DFT results

Calculations on VSe (Cmcm) (at 4 GPa) with DFT-PBEsol yield a cell parameter a of 3.725 Å, a b of 5.792 Å, a c of 5.946 Å, a mass per unit volume of 6.727 g cm⁻³, a nearest-neighbor distance averaged over all atoms of 2.520 Å and a minimum first-shell coordination distance d_min of V of 2.520 Å.
With GFN1-xTB (tight binding), we obtain for Ti3CN2 (C2/m) (-1% biaxial strain in the (001) plane) a mean atomic volume of 9.3 Å³/atom.
With HSE06@PBE, we obtain for ilmenite LN a calculated lowest direct bandgap of 5.909 eV. Measurements on LiNbO3 (R3c) find a smallest direct gap of 4.3 eV (single crystal, 298 K, direct transition).
With DFT (r2SCAN), we obtain for Ta3FeS6 (P6322) (spins ferromagnetic) an electronic density of states near the Fermi level (within about 0.4 eV) of 0.277 states/eV per atom, an electron spin polarization in an energy window around E_F of 44.52 % and a largest atomic spin magnetic moment of 1.343 μ_B.
Calculations on tetragonal YHF2 (P4/mmm) with DFT-PBE yield a mean atomic volume of 20.1 Å³/atom.
With DFT (LDA), we obtain for trigonal In3Al2GaN6 (P31m) a calculated lowest direct bandgap of 0.784 eV.
Calculations on rock-salt TiC (Fm-3m) with DFT-PBE yield a calculated band gap of 0.00 eV.
Calculations on monoclinic Y2TaNbO8 (C2) with LAK (remark: doubtful: it includes the strain energy of another functional's geometry) yield a formation enthalpy of -3.56 eV atom⁻¹.
Calculations on β-cuprous mercuric iodide (uniaxially strained by +1.2% along [110]) with DFT-PBE yield a ⟨ε_⊥⟩ of -0.290 %.
With PBEsol+D3, we obtain for orthorhombic BSb3As4 (Amm2) an electronic density of states near the Fermi level (within about 0.2 eV) of 0.323 states/eV per atom.
With DFT-PBE, we obtain for rhombohedral BiFe2AlO6 (R3) (biaxially strained by -1.5% in the (0001) plane) a calculated band gap of 0.57 eV.
With DFT-PBEsol, we obtain for TlLaTa2O7 (P4/mmm) a mass per unit volume of 8.184 g cm⁻³, a nearest-neighbor distance averaged over all atoms of 2.105 Å, a cell parameter a of 3.863 Å, a c of 11.11 Å and an average distance from the Tl site to its 8 nearest neighbors of 3.111 Å.
With DFT-PBEsol, we obtain for orthorhombic Fe2Ga (Cmmm) (P = 3 GPa) an electronic density of states near the Fermi level (within about 0.4 eV) of 0.875 states/eV per atom and a largest atomic spin magnetic moment of 1.901 μ_B.
With DFT-PBEsol, we obtain for trigonal PbSi2Ge3 (P3m1) (biaxially strained by +2.25% in the (0001) plane) an electronic density of states near the Fermi level (within about 0.2 eV) of 0.139 states/eV per atom.
With DFT-PBEsol, we obtain for monoclinic Cs2AgCuO2 (C2/m) a lowest ω_opt(Γ) (< 0 if imaginary) of 21.23 cm^-1.
Calculations on monoclinic TiNbMo2 (C2/m) with DFT-PBEsol yield a mass per unit volume of 8.716 g cm⁻³, a nearest-neighbor distance averaged over all atoms of 2.695 Å, a cell parameter a of 5.565 Å, a b of 8.740 Å, a c of 2.792 Å and a cell angle beta (conventional cell) of 111.0 degrees.
With DFT-PBEsol, we obtain for monoclinic SnGe (Pm) ([010]–[001] shear strain: +1.12%) an electronic density of states near the Fermi level (within about 0.4 eV) of 0.086 states/eV per atom, an E_strained − E_unstrained of 0.284 meV atom⁻¹ and a shear component of the stress tensor of 0.317 GPa.
Calculations on cubic Si4Ge3C (P-43m) (biaxially strained by +3% in the (111) plane, cell otherwise fixed) with LDA+SOC (remark: doubtful) yield an electronic density of states near the Fermi level (within about 0.2 eV) of 0.073 states/eV per atom.
With DFT (r2SCAN), we obtain for tetragonal NaAgO (I4/mmm) a formation enthalpy of -0.94 eV atom⁻¹.
Calculations on monoclinic W3MoO12 (Cm) (P = 5 GPa) with HSE06@PBE yield a calculated band gap of 2.74 eV.
Calculations on monoclinic SrAgFeO3 (P2/m) with DFT-PBEsol yield a net spin moment of 0.50 μB/atom.
With DFT (LDA), we obtain for orthorhombic Ti2TaRh6Pt3 (Pmm2) an electronic density of states near the Fermi level (within about 0.4 eV) of 0.575 states/eV per atom.
Calculations on rhombohedral Pb2SeTe (R-3m) with DFT-PBEsol yield a calculated band gap of 0.42 eV. Experiment gives PbSe0.5Te0.5 (alloy, Fm-3m) a band gap of 0.3 eV (300 K, optical gap).
Calculations on cubic tantalum monocarbide with DFT-PBEsol yield an electronic density of states near the Fermi level (within about 0.2 eV) of 0.310 states/eV per atom and a mean Fermi velocity ⟨v_F⟩ of 9.592 10⁵ m/s.
Calculations on rhombohedral In2GaAlO6 (R3) with DFT-PBE yield a cell parameter a of 5.260 Å, a c of 13.79 Å, a mass per unit volume of 6.367 g cm⁻³, a nearest-neighbor distance averaged over all atoms of 1.974 Å, a minimum first-shell coordination distance d_min of Ga of 1.964 Å and a maximum distance from Ga to its first-shell neighbors of 2.135 Å.
With DFT-PBEsol, we obtain for trigonal MgCd2Te3 (P3m1) (biaxially strained by -1% in the (0001) plane) a lowest ω_opt(Γ) (< 0 if imaginary) of 26.84 cm^-1.
Calculations on CaMgC2O6 (R-3) (on the lattice of CaCdC2O6) with PBEsol+D3(BJ) yield a calculated band gap of 4.92 eV.
Calculations on rhombohedral Si5CGe4 (R3m) (uniaxially strained by +2% along [0001]) with DFT (r2SCAN) yield a mean atomic volume of 19.3 Å³/atom.
Calculations on monoclinic TaNb3Se8 (P2/m) with SCAN (remark: doubtful: it includes the strain energy of another functional's geometry) yield a formation enthalpy of -0.69 eV atom⁻¹.
Calculations on an isolated sheet of SnPt2Te6 with DFT (r2SCAN) yield a formation enthalpy of -0.32 eV atom⁻¹.
Calculations on SnGeSi2O8 (C2) (-1% uniaxial strain along [100]) with DFT-PBE yield an E_strained − E_unstrained of 0.250 meV atom⁻¹ and an axial stress under uniaxial loading (tensile positive) of -0.298 GPa.
With r2SCAN0, we obtain for PbZnSeTe (R3m) (on the lattice of CdZnSeTe) a calculated lowest direct bandgap of 2.472 eV.